Simulation summary

When a two-dimensional crystal of monoclinic Sn3S2Se4 (space group No. 8) (2 layers) is calculated with r²SCAN+D3(BJ) (remark: doubtful), the IP is 6.16 eV. We ran HSE06@PBE on a (100)-oriented surface of tetragonal GeSi5 (space group No. 119) (7.7 Å film, hydrogen-capped) and found that its IP is 5.07 eV. We ran revPBE+D3 on a (010)-oriented surface of monoclinic ordered In0.25Ga0.25Al0.5Sb (space group No. 8) (11.0 Å film) and found that its IP is 4.45 eV. We ran DFT-LDA on a (111)-oriented surface of cuprite Cu2O (7.2 Å film) and found that its IP is 5.15 eV. As measured, it has an ionisation energy of 5.78 eV ((111) face, 90 K, 6 eV laser photoemission). We ran HSE06 hybrid DFT on the V_{S} (q = 0) defect in a sheet of WSSe (36-atom cell) (remark: doubtful) and found that its IP is 5.42 eV. We ran GGA-PBEsol on a (100)-oriented surface of orthorhombic InBiO3 (space group No. 62) (12.2 Å film) and found that its IP is 5.90 eV. We ran PBEsol+D3(BJ) on a two-dimensional crystal of ordered Sb2Se1.5Te1.5 (remark: doubtful) and found that its IP is 4.51 eV. We ran BLYP+D3(BJ) on a (110)-oriented surface of rock-salt BaS (11.4 Å film) and found that its IP is 2.97 eV. As measured, BaS (cubic, Fm-3m) has an ionisation energy of 4.9 eV (298 K, photoelectric threshold). When a (010)-oriented surface of monoclinic ordered In0.4Ga0.2Al0.4As (space group No. 8) (4.1 Å film) is calculated with GGA-PBEsol, the IP is 5.35 eV. When a (11-20)-oriented surface of rhombohedral ordered Mg0.25Cd0.25Zn0.5S (space group No. 160) (3.9 Å film) is calculated with vdW-DF-cx, the IP is 6.12 eV. When the (100) surface of Na2TeO3 (space group Pma2) (21.2 Å film) is calculated with PBE+D4, the IP is 4.05 eV. When a (110)-oriented surface of cubic CdO (space group No. 216) (9.0 Å film) is calculated with GGA-PBEsol, the IP is 5.76 eV.